GeHfN8Si4 [R3m, rhombohedral] was studied in GFN1-xTB (tight binding) (remark: without LO-TO splitting), where its ω_max(Γ) equals 737 1/cm.
AlNbCSi [R3m] (on the lattice of VNbCSi) was studied in PBE, where its average distance from each atom to its closest neighbor equals 2.239 Å and its Al-site bond length averaged over the 3 nearest neighbours equals 2.028 Å.
Within PBEsol, AsISrZn [Pmm2, orthorhombic] is found to have a m_e* of 0.20 mₑ.
PbTi2SnO6 [Fm-3m] was studied in HSE06, where its computed E_g equals 2.3 eV.
delafossite copper indium oxide (+1% biaxial strain in the (10-10) plane) was studied in LDA, where its lowest optical phonon frequency at Γ (imaginary shown as negative) equals 118.6 1/cm.
Within PBEsol, Al3AsP2 [P3m1, trigonal] is found to have a static dielectric constant κ of 11.
CuAlSSe [Cc] was studied in revPBE (remark: doubtful: it includes the strain energy of another functional's geometry), where its heat of formation equals -0.7 eV atom⁻¹.
Within PBE, ordered HgS0.75Se0.25 [R-3m, rhombohedral] (at 1.5 GPa) is found to have an average volume per atom of 22 Å3/atom.
TaW3Mo2 [Cm] (-3% uniaxial strain along [010], other dimensions held) was studied in LDA, where its computed E_g equals 0.0 eV.
GaPtSrZn [R3m, rhombohedral] was studied in PBEsol, where its average DOS within approximately ±0.2 eV of the Fermi level equals 0.445 states/eV per atom and its Fermi velocity averaged over the Fermi surface equals 6.126 10⁵ m/s.
N8Sb3V3 [Pm, monoclinic] was studied in PET-OMAD-S (machine-learned potential), where its heat of formation equals -0.2 eV atom⁻¹.
Within PBE, calcium nitride hydride [P-3m1, trigonal] (+1.5% shear strain between [11-20] and [1-100]) is found to have an average distance from each atom to its closest neighbor of 2.468 Å, a shortest H–X distance (X in the first shell) of 2.707 Å and a largest H–ligand distance in the first coordination shell of 2.728 Å.
ordered Sc0.8In0.2N [R-3m, rhombohedral] (-1.5% biaxial strain in the (0001) plane) was studied in PBEsol, where its E_strained − E_unstrained equals 8.166 meV atom⁻¹ and its average in-plane stress (tensile positive) equals -7.585 GPa.
Within LDA, zirconium silicon sulfide [P4/nmm, tetragonal] (+1% biaxial strain in the (001) plane) is found to have a computed E_g of 0.0 eV. When unstrained ZrSiS (tetragonal layered, P4/nmm) is measured, the band gap is 0 eV (metallic, no gap).
Within LDA, CdS3Se3Zn5 [Cm, monoclinic] (+1.5% biaxial strain in the (100) plane) is found to have an average volume per atom of 21 Å3/atom.
AlN5Y4 [I4/mmm, tetragonal] was studied in SevenNet-0 (machine-learned potential), where its isotropic shear modulus μ (Hill approximation) equals 94.60 GPa, its VRH Young's modulus equals 237.3 GPa, its elastic stiffness coefficient c11 equals 283.9 GPa, its elastic stiffness coefficient c12 equals 93.81 GPa, its elastic stiffness coefficient c13 equals 102.7 GPa and its elastic stiffness coefficient c33 equals 282.7 GPa.